| formula | symmetry | system | theory | calculated E_gap [eV] | experimental value |
|---|---|---|---|---|---|
| NbPd2Au | R-3m | on the lattice of VPd2Au | LAK | 0.00 | - |
| brannerite-type zinc metavanadate | - | +2% uniaxial strain along [001] | hybrid DFT (HSE06) | 3.74 | unstrained ZnV2O6 (C2/m): band gap 2.09 eV (powder, diffuse reflectance) |
| ZrCo5 | F-43m, #216 | -3.6% uniaxial strain along [111] | DFT (LDA) | 0.00 | - |
| Ca2MgRh2 | Immm, #71 | - | hybrid DFT (HSE06) | 0.00 | - |